BN (boron nitride), oxygen-for-nitrogen substitution in a sheet, 1 in every 16 substituted by PBEsol -> unit-cell edge length a 2.506 Å, height difference Δz between the highest and lowest atoms 0.000 Å, mean distance between the dopant and its 3 nearest neighbours 1.491 Å, change in the in-plane area per atom 0.082 %
B20 osmium monosilicide by PBEsol -> unit-cell edge length a 4.749 Å; vs expt.: a = 4.728 Å (powder)
TiPtSTe3 in Pm, Bi substituting for Te (site 2 of 3), 1 in 12 by PBE+D3(BJ) -> unit-cell edge length a 5.894 Å, unit cell dimension b 3.773 Å, lattice parameter c 6.300 Å, mean distance between the dopant and its 3 nearest neighbours 2.848 Å, change in average atomic volume 0.186 %
GeN8Si5 in I-4, No. 82, carbon-for-nitrogen substitution (next to 1 Ge and 2 Si), 1 in every 16 substituted by PBE -> unit-cell edge length a 6.584 Å, lattice parameter c 6.630 Å, mean distance between the dopant and its 3 nearest neighbours 1.850 Å, change in average atomic volume 1.159 %
rock-salt titanium nitride, niobium-for-titanium substitution, with 3.7% niobium by r2SCAN -> unit-cell edge length a 4.247 Å, mean distance between the dopant and its 6 nearest neighbours 2.168 Å, change in average atomic volume 0.481 %
LaSbTe in P4/nmm by PBE -> unit-cell edge length a 4.421 Å, lattice parameter c 9.677 Å; vs expt.: a = 4.44 Å
cubic perovskite strontium titanate, bismuth-for-titanium substitution, with 12.5% bismuth by PBE -> unit-cell edge length a 3.996 Å, mean distance between the dopant and its 6 nearest neighbours 2.128 Å, change in average atomic volume 4.517 %
Ca4In2N in I41/amd by PBEsol -> unit-cell edge length a 4.855 Å, lattice parameter c 28.68 Å; vs expt.: a = 4.911, c = 29.077 Å (powder diffraction)